Simulation summary

We ran DFT (r2SCAN) on orthorhombic AgAl7 (Cmmm) and found that its resistivity at 300 K is 5.8 μΩ cm.

When rhombohedral CdSiS3 (R-3) is calculated with optPBE-vdW, the volume is 19.7 Å³ per atom.

We ran DFT (PBEsol) on Na4OI2 (I4/mmm) and found that its lattice constant a is 4.634 Å, its lattice constant c is 15.88 Å, its density is 3.524 g/cm³ and its mean distance to the nearest neighbour is 2.560 Å. Measurements on Na4OI2 (I4/mmm) find a = 4.677, c = 16.02 Å (Guinier X-ray powder diffraction).

We ran EAM (force field) on orthorhombic W2AuPd3 (Pmm2) ([001] axis strained uniaxially by +0.8%) and found that its volume is 16.5 Å³ per atom.

We ran DFT (PBEsol) on Ni3In2Se2 (R-3m) and found that its lowest optical phonon at the zone centre (negative if imaginary) is 78.63 cm⁻¹.

We ran HISS on NaCl-type indium(III) phosphide and found that its volume is 20.2 Å³ per atom. As measured, InP (F-43m) has a volume of 25.41 Å³/atom (diffraction).

When triclinic Cd2Zn4SeS5 (P1) is calculated with HLE16, the theoretical smallest direct gap is 2.991 eV.

We ran hybrid DFT (HSE06) on tetragonal ordered BaZr0.5Ti0.5N2 (P4mm) ((001) in-plane biaxial strain of -1.2%) and found that its theoretical smallest direct gap is 1.961 eV, its energy relative to the unstrained cell is 3.346 meV/atom and its mean in-plane stress, positive in tension is -2.648 GPa.

We ran DFT-LDA on Co2Ge2Si (P-3m1) and found that its formation energy is -0.23 eV per atom.

When tetragonal ordered K0.5Na0.5ZnBi (P4mm) is calculated with DFT (PBEsol), the volume is 28.2 Å³ per atom.

When orthorhombic Ir5Pt (Cmmm) ((001) in-plane biaxial strain of +1%) is calculated with HSE12s, the density of states within about 0.2 eV of the Fermi level is 0.806 states/eV per atom, the energy relative to the unstrained cell is 5.538 meV/atom and the mean in-plane stress, positive in tension is 6.201 GPa.

When orthorhombic ordered LaSn1.5Si0.5Sb (Fmmm) is calculated with DFT (PBEsol), the bulk modulus is 66 GPa.

When monoclinic ordered Sc0.5Ga0.5N (C2/m) (lattice parameters set to ScInN2 values) is calculated with hybrid DFT (HSE06), the theoretical band gap is 1.91 eV.

We ran DD-r2SCANH on tetragonal Cu2MgSiTe4 (I-42m) and found that its theoretical band gap is 1.59 eV.

We ran HISS on triclinic ordered BaTeSe0.5S0.5 (P1) (remark: doubtful: it includes the strain energy of another functional's geometry) and found that its energy of mixing from Ba2Se3S and Ba2Te3S in the P1 structure is 15.32 meV/atom.

When B1 indium(II) selenide ((001) in-plane biaxial strain of +1.5%) is calculated with PET-OMAD-S (machine-learned potential), the lowest optical phonon at the zone centre (negative if imaginary) is 80.60 cm⁻¹.

We ran hybrid DFT (HSE06) on LuZr4 (I4/m) and found that its density of states within about 0.2 eV of the Fermi level is 1.155 states/eV per atom, its shear modulus (Hill average) is 32.59 GPa, its Young's modulus (Hill average) is 85.53 GPa, its elastic constant C11 is 109.4 GPa, its elastic constant C12 is 48.24 GPa and its elastic constant C13 is 65.37 GPa.

We ran DFT (PBEsol) on Mg2ZnBN3 (P63/mmc) (remark: doubtful) and found that its mean electronic relative permittivity is 5.001, its mean lattice thermal conductivity at 300 K is 27.54 W/(m K), its lattice thermal conductivity across the c axis at 300 K is 34.36 W/(m K), its lattice thermal conductivity along the c axis at 300 K is 13.91 W/(m K), its mean lattice thermal conductivity at 300 K with a single isotope of each element is 29.80 W/(m K) and its long-wavelength refractive index (mean over directions) is 2.236.

When Na2LaBiS4 (P2/m) (+0.5% uniaxial strain along [100]) is calculated with DFT (r2SCAN), the lattice constant a is 7.129 Å, the lattice constant b is 4.135 Å, the lattice constant c is 7.149 Å, the density is 4.370 g/cm³, the mean distance to the nearest neighbour is 2.880 Å and the shortest distance from La to its first shell of neighbours is 2.883 Å.

When trigonal SrAg2Se2 (P-3m1) is calculated with DFT (r2SCAN), the lowest optical phonon at the zone centre (negative if imaginary) is 50.76 cm⁻¹.

We ran r2SCAN+rVV10 on 1T-niobium(IV) telluride ([11-20] axis strained uniaxially by +1.5%) and found that its density of states within about 0.2 eV of the Fermi level is 0.641 states/eV per atom, its mean Fermi velocity is 4.447 10⁵ m/s, its energy relative to the unstrained cell is 1.840 meV/atom and its uniaxial stress, positive in tension is 1.419 GPa.

When tetragonal LuInOSe2 (P4/nmm) is calculated with DFT (PBEsol) (remark: doubtful), the hole mass (harmonic mean over directions) is 0.864 m_e.

We ran r2SCAN+D3(BJ) on hexagonal ordered Ge0.5Si0.5C (P-6m2) ([1-100] axis strained uniaxially by +1%) and found that its volume is 15.1 Å³ per atom.

We ran DFT (PBEsol) on AgNaSn2F6 (R3) and found that its formation energy is -2.09 eV per atom.